DFT results

With PBEsol, we obtain for Ba₄Po₃S (space group Pm3̄m) a volume per atom of 41.5 Å³ per atom. With PBEsol, we obtain for Nb₂ZrN₃ (space group P6̄m2) a volume per atom of 10.8 Å³ per atom. With r2SCAN, we obtain for FeAgO4 (space group I-4) a volume per atom of 14.0 Å³ per atom. Calculations on HfSiO4 (space group I41/amd) (-1% uniaxial strain along [110]) with r2SCAN yield a volume per atom of 10.7 Å³ per atom. Experiment gives unstrained HfSiO4 (I41/amd) a volume of 10.73 Å³/atom (diffraction). With HISS, we obtain for Ca3LaFe4C4 (space group I4mm) a volume per atom of 16.4 Å³ per atom. With PET-OMAD-S (machine-learned potential), we obtain for Sr4GeSn (space group R-3m) a volume per atom of 38.6 Å³ per atom. With PBEsol, we obtain for ScTlF₆ (space group R3̄) (5 GPa) a volume per atom of 13.1 Å³ per atom. With rev-vdW-DF2, we obtain for ReTi₂ (space group P3̄m1) a volume per atom of 15.5 Å³ per atom. With HSE06, we obtain for Cs2Na3LiAs2 (space group Pm) a volume per atom of 32.4 Å³ per atom. Calculations on hexagonal chromium disilicide with PBEsol yield a volume per atom of 11.6 Å³ per atom. In the lab, it shows a volume of 12.02 Å³/atom (diffraction). Calculations on NaCl-type cesium fluoride with PET-MAD-S 1.6 (machine-learned potential) yield a volume per atom of 27.2 Å³ per atom. Experiment gives it a volume of 27.11 Å³/atom (diffraction). With r2SCAN+rVV10, we obtain for Y2CoGa3 (space group Cm) a volume per atom of 18.8 Å³ per atom.